Calculated properties

According to r2SCAN, harmonic, MgO [Fm-3m] has a minimum optical phonon frequency at q = 0 (r2SCAN, imaginary given as negative) of 399 cm^-1, a maximum Γ-point phonon frequency ω_max (r²SCAN, no non-analytic term correction) of 399 cm^-1, a DFT (r2SCAN) frequency of the lowest-lying period-doubling lattice mode (imaginary taken as negative) of 279 cm^-1, a r2SCAN most negative phonon frequency (0 if no imaginary modes) of 0 cm^-1, a highest r2SCAN phonon frequency of 719 cm^-1 and a phonon DOS centroid (r2SCAN) of 402 cm^-1. When it is measured, the highest zone-centre phonon is 401 cm⁻¹ (rocksalt, powder, IR absorption).
According to PBE0, BaSrSiO3(CN2) [R3c] has a calculated lowest direct bandgap of 5.53 eV, a calculated band gap in the presence of spin-orbit coupling of 5.50 eV, a crystal density of 3.64 g/cc and an E_hull (compound itself excluded from the hull) of 13 meV atom⁻¹.
According to r2SCAN meta-GGA, rhombohedral Lu₄Mo₅Re₃ intermetallic [R3̄m] has a net magnetization of 0.00 μ_B/atom.
At the r2SCAN meta-GGA level, monoclinic LiC₅ (lithium carbide) [C2/m] (spin-orbit: if heavy) shows a logarithmic average phonon frequency ω_log of 84.8 meV, an intrinsic London penetration depth from r²SCAN, with any correction for spin-orbit coupling of 38 nm, a ξ_clean (r²SCAN, incl. spin-orbit coupling correction, if any) of 508 nm, a r2SCAN Fermi-surface spread of the superconducting gap Δk, including any spin-orbit correction of 12 % and a λ⟨ω²⟩ (r2SCAN, with any SOC correction) of 6873 meV².